Task: estimate the HSE result for P in P-3m1.
Answer: computed least direct gap 2.46 eV and computed band gap with spin-orbit coupling 0.81 eV
In experiments on P (black phosphorus (orthorhombic), Cmce), the band gap is 0.33 eV (4.4 K, scanning tunneling spectroscopy). In experiments on P (black phosphorus), the band gap is 0.3 eV (multilayer).

Task: estimate the r²SCAN result for orthorhombic Cu14GaSi in No. 38.
Answer: mean Bader charge (Cu) -0.02 e, mean Bader charge (Ga) 0.26 e and mean Bader charge (Si) -0.03 e